Simulation summary

Calculations on the (3 2 1) surface of Fe5Ge2B (I4/mcm) with r2SCAN meta-GGA yield a work function of 4.59 eV.
Calculations on ZnCu2O4 (I4_1/amd) with r2SCAN+U yield a volumetric mass density of 5.59 g/cm3 and an energy above the lowest-energy combination of other phases of 75 meV/atom.
With r2SCAN+rVV10, we obtain for Li2ZnSiTe4 (I-4) an electron DOS mass of 0.77 mₑ, a hole density-of-states effective mass of 0.60 mₑ, a smallest splitting between the lowest and next conduction bands near the conduction band minimum of 0.83 eV, a lightest principal electron mass of 0.62 mₑ, a heaviest principal electron mass of 0.87 mₑ and a magnitude of the exchange splitting of the conduction band edge of 0.00 eV.
Calculations on MgCu2SiTe4 (I-42m) (temperature: 300, grain: 20) with r2SCAN meta-GGA yield a lattice contribution to the c-axis thermal conductivity at room temperature from Boltzmann transport theory at the r2SCAN level of 5.23 W m⁻¹ K⁻¹.
With Boltzmann equation in the hybrid HSE06, we obtain for ordered Hg0.75Zn0.25Te (I-42m) (remark: k-mesh untested) a lattice thermal conductivity anisotropy ratio κ_max/κ_min at room temperature (BTE, HSE06) of 1.01, a κL along the lowest-κ direction at room temperature (HSE06, BTE) of 0.99 W m⁻¹ K⁻¹ and a Tr(κph)/3 at room temperature at the HSE06 level of 1 W m⁻¹ K⁻¹.
Calculations on Zn2Au3Ba (Cmcm) with r2SCAN meta-GGA yield a net magnetization of 0.00 μ_B/atom.
Calculations on fcc Rh with r2SCAN+rVV10, with independent particles yield an Im(ñ) of the film at 365 nm of 4.67 and a refractive index n of the film at 365 nm of 1.56.
With r2SCAN+rVV10, we obtain for the (2 1 1) surface of ReLa2O5 (I4/m) a surface energy σ of 1.02 J m-2.
With r2SCAN+rVV10, we obtain for Bi2In6Mn (Amm2) a calculated energy gap of 0.00 eV.
Calculations on CsTlSiS3 (C2/m) with r2SCAN+rVV10 yield a heat of formation of -1.03 eV atom⁻¹.
Calculations on Sr2SiS4 (P2_1/m) with HSE06, of the electrons alone, at long wavelengths yield a birefringence magnitude of 0.008 and a refractive index n of 2.062.
With r2SCAN+U+rVV10, we obtain for the (001) surface of K2TiHF7 (P21/m) a surface energy σ of 0.23 J m-2.
Calculations on Cd3Ga2Te6 (C2) with r2SCAN meta-GGA yield a LTC in the direction of easiest heat flow at room temperature from the phonon Boltzmann equation at the r2SCAN level of 2.95 W m⁻¹ K⁻¹.
Calculations on Y5Zr3N8 (R-3m) with r2SCAN meta-GGA yield a lowest principal value of ρe-ph at room temperature from r2SCAN with any correction for spin-orbit interaction of 14.77 μΩ cm and a phonon-limited resistivity–density product at room temperature of 95.8 μΩ cm g/cm³.
With DFT (PBEsol), we obtain for the (1 0 3) surface of Ca5GeSi2 (I4/mcm) a surface energy σ of 0.91 J m-2.
Calculations on the (1 0 1) surface of Cu3Pd4 (C2/m) with r2SCAN meta-GGA yield a surface energy σ of 1.64 J m-2.
Calculations on high-temperature Ti3Na2Cl8 with Boltzmann equation in r2SCAN+U yield a coherence fraction κC/κL at room temperature (r2SCAN+U, BTE) of 13.52 % and a r2SCAN+U average phonon linewidth-to-frequency ratio at room temperature of 3.2 %.
With r2SCAN+rVV10, we obtain for the (0 0 1) surface of GaKSb4 (Pnma) a surface energy σ of 0.54 J m-2.
Calculations on brownmillerite In2Sr2O5 (Ima2) with r2SCAN meta-GGA yield a lattice thermal conductivity along the a axis at room temperature from the Boltzmann transport equation with r2SCAN of 2.39 W m⁻¹ K⁻¹, a lattice thermal conductivity along the b axis at room temperature (BTE, r2SCAN) of 2.50 W m⁻¹ K⁻¹, a lattice contribution to the c-axis thermal conductivity at room temperature from Boltzmann transport theory at the r2SCAN level of 2.60 W m⁻¹ K⁻¹, a phonon mean free path at 50% cumulative lattice thermal conductivity at room temperature (BTE, r2SCAN) of 28.9 nm, a r2SCAN-BTE orientationally averaged lattice thermal conductivity at room temperature in the isotopically pure limit of 2.50 W m⁻¹ K⁻¹ and a four-phonon contribution to the total scattering rate of heat-carrying phonons at room temperature (BTE, r2SCAN) of 8.4 %.
With HSE06 hybrid DFT, we obtain for InCdAsS (Pmn2_1) (temperature: 300) a lattice thermal conductivity along the c axis at room temperature (BTE, HSE06) of 12.61 W m⁻¹ K⁻¹.
With HSE06 hybrid DFT, we obtain for AlNa2F5 (Cmcm) a calculated energy gap of 8.75 eV.
Calculations on the (111) surface of ScFe4Ga4Al4 (I4/mmm) with r2SCAN meta-GGA yield a surface energy σ of 1.61 J m-2.
Calculations on InBa3N (C2/m) with r2SCAN meta-GGA (remark: metallic, and in good metals electrons carry most of the heat) yield a Debye velocity vD of 1.24 km s⁻¹, a maximum speed of sound in any direction of 3.58 km s⁻¹, a minimum sound velocity over all directions of 0.60 km s⁻¹, an acoustic impedance Z (polycrystal) of 12.1 MRayl and a minimum lattice thermal conductivity at room temperature (Cahill model) of 0.24 W m⁻¹ K⁻¹.
Calculations on CaHf4Se8 (R-3m) with r2SCAN meta-GGA yield an RMS Fermi velocity vF,rms of 5.49 10⁵ m/s, an unscreened plasma frequency along a of 3.69 eV, a b-axis plasma frequency of 3.69 eV and a ħω_p,c of 1.23 eV.
Calculations on orthorhombic Mo3Sc2O12 with HSE06 hybrid DFT (remark: without LO-TO splitting) yield a top zone-centre optical mode of 1034 1/cm.
With r2SCAN meta-GGA, we obtain for CaFe2O4-type La2BaO4 a G-modulus of 42 GPa and an E-modulus of 109 GPa.
With HSE06 hybrid DFT, we obtain for CuZn2GaSe4 (I-4) a net magnetization of 0.00 μ_B/atom.
With r2SCAN+rVV10, we obtain for ErKTe2 (R-3m) a cell volume per atom of 34.2 Å³/atom. As measured, it has a volume of 34.06 Å³/atom (diffraction).
With r2SCAN meta-GGA, we obtain for the (01-12) surface of Fe6LiGe4 (R-3m) a work function of 4.16 eV.
Calculations on Al5As3Se3 (Pmm2) with a thermal average over PBEsol's bands (fitted to HSE06's, with spin-orbit coupling) yield a m*h,cond (HSE06 bands) of 1.074 mₑ.
With HSE06 hybrid DFT, we obtain for Mg6Se5S (C2/m) a κL along the highest-κL direction (BTE, HSE06, 300 K) of 5.04 W m⁻¹ K⁻¹.
Calculations on ordered CdTe0.875Se0.125 (F-43m) with HSE06 hybrid DFT yield a calculated energy gap including spin-orbit interaction of 1.10 eV.